First-principles data

According to r2SCAN+rVV10, AgCuHgSnS$_4$ (I$\bar{4}$) has a volume of 22.6 Å³ per atom.
According to r²SCAN, TiTa$_4$B$_6$ (Cmmm) has a volume of 10.5 Å³ per atom.
Experiment gives Pb2CrO5 (C2/m) a volume of 16.27 Å³/atom (293 K, diffraction). According to r²SCAN, phoenicochroite (basic lead chromate) has a volume of 16.3 Å³ per atom.
At the HSE06+D3 level, LaHBr2 (P63/mmc) shows a volume of 24.1 Å³ per atom.
According to r²SCAN, Ba$_3$CuZn$_3$ (C2/m) has a volume of 30.8 Å³ per atom.
In experiments on MgMoO4 (C2/m), the volume is 13.23 Å³/atom (293 K, diffraction). According to r2SCAN+rVV10, beta-magnesium molybdate has a volume of 13.2 Å³ per atom.
According to r²SCAN, Rb$_2$K$_{12}$Se$_7$ (P$\bar{6}$) has a volume of 35.6 Å³ per atom.
In the lab, Ga2S3 (Cc) shows a volume of 21.34 Å³/atom (294 K, diffraction). At the r²SCAN level, monoclinic gallium(III) sulfide shows a volume of 22.0 Å³ per atom.
Measurements on LiP5 (Pna21) find a volume of 18.74 Å³/atom (diffraction). According to HSE06+D3, LiP$_5$ (Pna2$_1$) has a volume of 17.6 Å³ per atom.
In experiments on YP (Fm-3m), the volume is 22.57 Å³/atom (diffraction). According to r²SCAN, B1 yttrium phosphide has a volume of 22.9 Å³ per atom.
At the HSEsol level, SrIn2Se4 (Fddd) shows a volume of 28.6 Å³ per atom.
According to r2SCAN+rVV10, CrSnSe$_3$ (R$\bar{3}$) has a volume of 23.9 Å³ per atom.
In the lab, Mg4Nb2O9 (P-3c1) shows a volume of 10.79 Å³/atom (diffraction). At the r2SCAN+rVV10 level, corundum-type Mg$_4$Nb$_2$O$_9$ shows a volume of 10.7 Å³ per atom.
According to r2SCAN+rVV10, La$_3$AlSi$_2$ (Cmcm) has a volume of 26.8 Å³ per atom.
According to r2SCAN+rVV10, Ag$_2$CdGeS$_4$ (Pmn2$_1$) has a volume of 22.6 Å³ per atom.
According to r²SCAN, HgThV2O8 (I-4m2) has a volume of 14.2 Å³ per atom.
According to r2SCAN+U, MnFeGaO$_4$ (Imma) has a volume of 10.8 Å³ per atom.
At the r²SCAN level, InAlTe$_3$ (Cc) shows a volume of 35.0 Å³ per atom.
According to r2SCAN+rVV10, Cs$_2$LiAlCl$_6$ (P$\bar{3}$m1) has a volume of 26.1 Å³ per atom.
According to r2SCAN+rVV10, InAl$_2$P$_3$ (Cc) has a volume of 21.9 Å³ per atom.
According to r2SCANh, Sr$_2$Zn$_3$(PO$_4$)$_2$(TeO$_3$)$_2$ (P2$_1$/c) has a volume of 13.6 Å³ per atom.
At the r2SCAN+rVV10 level, BiCuTe2 (P3m1) shows a volume of 29.1 Å³ per atom.
According to r²SCAN, In$_2$TiF$_6$ (P$\bar{3}$m1) has a volume of 16.1 Å³ per atom.
At the r²SCAN level, Na$_3$VO$_4$ (sodium orthovanadate) (Pmn2$_1$) shows a volume of 14.7 Å³ per atom.